Calculated properties

CoTi (Pm-3m, cubic), using the CoAl cell parameters by r2SCAN meta-GGA (remark: doubtful) → largest atomic spin magnetic moment 1.176 μB
Li2AgSn (F-43m) by DFT (PBEsol) → density 5.866 g cm⁻³, mean nearest-neighbor separation 2.806 Å, unit cell dimension a 6.481 Å, average distance from the Ag site to its 8 nearest neighbors 2.806 Å [lab value: a = 6.552 Å (diffraction)]
InGaZnO4 (R3m), -1.6% biaxial strain in the (0001) plane by DFT (PBE) → CBM effective mass 0.19 m0 [lab value: unstrained InGaZnO4 (R-3m): electron mass = 0.2 m_e (Seebeck coefficient against carrier density)]
Cd6S3Se2Te (P31m, trigonal) by DFT-LDA → V/N 26.8 Å³ per atom